[HSE06+D3(BJ)] iodine (I) in I4/mmm, at 4 gigapascals: calculated energy band gap = 0.0 eV; vs observed: I2 (orthorhombic) at ambient pressure: band gap 1.3 eV (approximate value)
[HSE] Ag4Zn2SnSiO8 in P1, -2.4% biaxial strain in the (100) plane, other dimensions held: calculated energy band gap = 1.7 eV
[HSE06+D3(BJ)] hafnium pentatelluride (HfTe₅) in Cmcm, uniaxial ε_[001] = +3%, ε⊥ = 0: calculated energy band gap = 0.0 eV; vs observed: unstrained HfTe5 (Cmcm): band gap 0.03 eV (single crystal, 185 K, ARPES)
[GGA-PBEsol] cubic calcium metasilicate perovskite in Pm-3m: calculated energy band gap = 3.9 eV
[rev-vdW-DF2] W₄Se₅O₃ in Cm: calculated energy band gap = 0.7 eV
[PBEsol+DMFT] Co₂CrGe in P4/mmm, +1.6% biaxial strain in (110), no Poisson relaxation: calculated energy band gap = 0.0 eV
[r2SCAN+rVV10] NaCaLaBr6 in P3: calculated energy band gap = 3.7 eV
[rVV10] C₆H₁₁NO₂ in P-1, +1.5% strain applied along the [010] axis (remark: doubtful: a label or description may not fit the structure that was computed): calculated energy band gap = 4.7 eV
[HSE] SiGeS4 in I-4: calculated energy band gap = 3.7 eV
[r²SCAN] MgCd5S3Te3 in P3m1, on the lattice of MgZn5S3Te3: calculated energy band gap = 0.6 eV
[GGA-PBEsol] Zr₅RuN₅ in C2/m, -1.5% strain applied along the [100] axis: calculated energy band gap = 0.0 eV
[r²SCAN] FeRu₂V₅ in I4/mmm: calculated energy band gap = 0.0 eV
[HSE] Al₂Ga₃P₄As in R3m: calculated energy band gap = 2.0 eV
[GGA-PBEsol] güggenite (Cu₂MgO₃), +6.75% [001]/[010] shear strain: calculated energy band gap = 0.0 eV; vs observed: unstrained Cu2MgO3 (Pmmn): band gap 1.0 eV
[HSE06+D3(BJ)] C₈H₈N₂O₂ in C2/c: calculated energy band gap = 3.6 eV
[LDA] SrUO₄ in R-3m: calculated energy band gap = 2.0 eV
[mBEEF] HfZr2Ti2O10 in R3m, at 5 GPa: calculated energy band gap = 2.3 eV
[DD-RSH-CAM] Sr₃In₃Ge₂TaO₁₄ in P321: calculated energy band gap = 6.4 eV
[HSE06+D3(BJ)] C₂H₅N₇O₄ in P2₁/c: calculated energy band gap = 3.4 eV
[HSE] CoPbNaH₆ in F-43m: calculated energy band gap = 2.8 eV
[LAK] calcium orthotellurate (Ca₃TeO₆) in R-3: calculated energy band gap = 4.4 eV
[SCAN+rVV10] CuAg in R-3m: calculated energy band gap = 0.0 eV
[AM05] Fe₄Pd₃Pt in I4/mmm, in the ferromagnetic phase: calculated energy band gap = 0.0 eV
[M08-HX] Al₂In₄Sb₃As₃ in P-4m2, (001) biaxial strain, ε = +2.4%: calculated energy band gap = 2.5 eV
[HSE] AlNa₂H₅ in P4/mmm, +3.6% biaxial strain in (110), no Poisson relaxation: calculated energy band gap = 2.8 eV
[rev-vdW-DF2] C₂₂H₈NiO₆S₁₂ in P2₁/c, at 3 gigapascals: calculated energy band gap = 0.6 eV
[HSE] Pd₂Rh₂SbAs in P4mm, -1% strain applied along the [110] axis: calculated energy band gap = 0.0 eV
[MGGAC] W₃Ta₂N₅ in Amm2, at 5 gigapascals: calculated energy band gap = 0.0 eV
[BEEF-vdW] silver sulfide (Ag₂S) in C2/m, constrained to the In₂S lattice: calculated energy band gap = 0.0 eV; vs observed: unstrained Ag2S (α, acanthite, P21/c): band gap 0.9 eV (300 K, direct)
[GGA-PBEsol] MnLaC₂ in P4₁: calculated energy band gap = 0.0 eV
[GGA-PBEsol] GaIn₃Zn₂Mg₁₂ in P-6: calculated energy band gap = 0.0 eV
[HSE] Ga₂Ge₂O₇ in C2/c: calculated energy band gap = 4.8 eV